Calculated properties

monoclinic ordered Zr0.5Ti0.5O2(010) slab (Pc), 9.9 Å film by PBE => computed minimum vertical band gap 3.555 eV [experiment: bulk Zr0.5Ti0.5O2 (alloy, Pbcn): band gap 3.65 eV (diffuse reflectance at room temperature)]
hexagonal diamond Si (P63/mmc) by PBEsol => a 3.825 angstrom, c-axis lattice parameter 6.325 angstrom, density 2.328 g/cm^3, average nearest-neighbour interatomic distance 2.348 angstrom, d_min (non-H atoms only) 2.348 angstrom [experiment: a = 3.8, c = 6.28 Å (Si(IV), hexagonal hP4, 293 K, metastable phase); Si (diamond cubic, Fd-3m): density 2329 kg/m³ (298 K)]